Ga2Al2SnO8 in C2/m (+1% biaxial strain parallel to (100)) was studied in r2SCAN, where its electron band mass equals 0.33 m_0.

ordered In0.5Al0.5N in R-3m was studied in rev-vdW-DF2, where its lowest zone-center optical phonon frequency (negative if imaginary) equals 175.3 cm⁻¹.

Within SevenNet-0 (machine-learned potential), Ru2Co2NiSi10 in R3m (under uniaxial strain of +0.75% in the [0001] direction) is found to have an E_strain of 0.203 meV per atom and a uniaxial stress σ (positive in tension) of 0.636 GPa.

CuPt in P4/mmm (at a pressure of 1.5 GPa) was studied in vdW-DF2 (remark: doubtful), where its N(E) within ~0.2 eV of EF equals 0.824 states/eV per atom.

Within LDA, Sc2Ge2Te5 in P-3m1 is found to have a formation energy per atom of -0.71 eV/atom.

Within MACE-MPA-0 (machine-learned potential), NaScPBr in R3m is found to have a lowest zone-center optical phonon frequency (negative if imaginary) of 75.01 cm⁻¹.

Within PBE, MoFeCo in Cmcm is found to have a highest spin moment of any atom of 1.600 μB.

Ti3Si3N8 in Pm was studied in PBEsol, where its mean distance between the titanium site and the 4 closest atoms equals 1.904 angstrom.

theta-CuGa2 in P4/mmm was studied in r2SCAN (remark: without LO-TO splitting), where its highest-frequency Γ mode without LO–TO splitting equals 247 cm⁻¹.

Within HSE06@PBE, a 2D sheet of CdInAlO4 (remark: doubtful) is found to have an electron affinity χ of 4.44 eV.

Within PBE+U, MnNi3Ge2O8 in Pmc2_1 is found to have a lattice parameter along the a axis of 6.115 angstrom, a cell parameter along the b axis of 4.969 angstrom and a unit-cell edge length c of 10.53 angstrom.

Zn6SeTe5 in Cmmm was studied in PET-MAD-S 1.6 (machine-learned potential), where its lowest zone-center optical phonon frequency (negative if imaginary) equals -89.72 cm⁻¹.

Within rev-vdW-DF2, Sn3Se4Te2 in P-3m1 is found to have a lattice parameter along the a axis of 3.941 angstrom, a unit-cell edge length c of 18.77 angstrom, a mass density of 6.097 g/cm^3 and a nearest-neighbor distance averaged over all atoms of 2.828 angstrom.

InYAl4N6 in Cm was studied in r2SCAN (remark: doubtful: it includes the strain energy of another functional's geometry), where its formation energy per atom equals -1.31 eV/atom.

Li2BiGaO4 in P-3m1 was studied in MACE-MPA-0 (machine-learned potential) (remark: without LO-TO splitting), where its highest-frequency Γ mode without LO–TO splitting equals 833 cm⁻¹.

Hf2ZrSiO8 in I-42m was studied in PBEsol, where its mass density equals 7.989 g/cm^3, its nearest-neighbor distance averaged over all atoms equals 1.880 angstrom, its lattice parameter along the a axis equals 4.925 angstrom, its unit-cell edge length c equals 10.36 angstrom and its mean distance between the silicon site and the 4 closest atoms equals 1.672 angstrom.

Sr2ScNbO6 in P4/mmm was studied in SevenNet-l3i5 (machine-learned potential), where its cell volume per atom equals 13.8 Å3/atom.

Within PBE, Na2H2SbCl in Pm (at a pressure of 2 GPa) is found to have a mass density of 2.911 g/cm^3, a nearest-neighbor distance averaged over all atoms of 2.148 angstrom, a smallest first-neighbour distance of sodium of 2.337 angstrom, a largest Na–ligand distance in the first coordination shell of 3.250 angstrom and a change in cell volume of -16.33 %.

Within optB88-vdW, LiMgIn2 in F-43m is found to have a N(E) within ~0.2 eV of EF of 0.510 states/eV per atom and an average electron speed at the Fermi level of 9.308 10⁵ m/s.

HfZrTi2O8 in C2/m was studied in LAK, where its electron band mass equals 1.01 m_0.

Within PET-OMat-S (machine-learned potential), Si7C in Amm2 (-3.6% biaxial strain in the (001) plane) is found to have an E_strain of 24.73 meV per atom and an average in-plane stress (tensile positive) of -6.389 GPa.

Within r2SCAN, Ge2ZrSiO6 in Pmm2 is found to have a cell volume per atom of 12.3 Å3/atom.

Within LDA (VWN), RuCo3Ge2Si2 in Cm is found to have a N(E) within ~0.2 eV of EF of 0.585 states/eV per atom.

Within LDA, tetragonal SiS2 in I-42d (+0.75% biaxial strain in the (001) plane) (remark: without LO-TO splitting) is found to have a highest-frequency Γ mode without LO–TO splitting of 545 cm⁻¹. Experiment gives unstrained SiS2 (bulk chain structure of edge-sharing tetrahedra, Ibam) a highest zone-centre phonon of 630 cm⁻¹ (Raman).